Computed values

Task: estimate the r2SCAN with spin–orbit coupling result for Rb2AgGdCl6 (Fm-3m, no. 225).
Answer: net spin magnetization 0.27 T

Task: estimate the r2SCAN with spin–orbit coupling result for Ni2IrGa (F-43m).
Answer: net spin magnetization 0.33 T

Task: estimate the r2SCAN with spin–orbit coupling result for WFe4Ir (F-43m).
Answer: net spin magnetization 1.42 T

Q: What does r2SCAN with spin–orbit coupling give for Sr3GeN (Pm-3m, no. 221)?
A: The net spin magnetization is 0.06 T.

Task: estimate the r2SCAN with spin–orbit coupling result for Mo3Co3N (Fd-3m, no. 227).
Answer: net spin magnetization 0.84 T

Task: estimate the r2SCAN with spin–orbit coupling result for CaYRu4 (F-43m, no. 216).
Answer: net spin magnetization 0.35 T

Task: estimate the r2SCAN with spin–orbit coupling result for Ni3In (Pm-3m).
Answer: net spin magnetization 0.20 T

Q: What does r2SCAN with spin–orbit coupling give for Ti4FeCo5 (P4/mmm)?
A: The net spin magnetization is 0.74 T.

Q: What does r2SCAN with spin–orbit coupling give for ScMnCoSi2 (I-4m2, no. 119)?
A: The net spin magnetization is 0.59 T.

Task: estimate the r2SCAN with spin–orbit coupling result for L12 TaCo3.
Answer: net spin magnetization 0.45 T

Q: What does r2SCAN with spin–orbit coupling give for Li2GdIO6 (R-3)?
A: The net spin magnetization is 0.69 T.

Q: What does r2SCAN with spin–orbit coupling give for HfFeCo2 (R-3m, no. 166)?
A: The net spin magnetization is 1.01 T.

Q: What does r2SCAN with spin–orbit coupling give for Fe2MnAl (P4/mmm, no. 123)?
A: The net spin magnetization is 0.87 T.
Experiment gives Fe2MnAl (Fm-3m) a saturation moment per atom of 0.395 μB (magnetization).

Q: What does r2SCAN with spin–orbit coupling give for ferrite (Fe)?
A: The net spin magnetization is 2.64 T.
As measured, it has a saturation magnetisation of 2.2 T (bcc).

Task: estimate the r2SCAN with spin–orbit coupling result for TaFe4Cu (F-43m, no. 216).
Answer: net spin magnetization 1.16 T

Q: What does r2SCAN with spin–orbit coupling give for MgWF6 (R-3) (remark: may be wrong, to judge by measurements)?
A: The net spin magnetization is 0.22 T.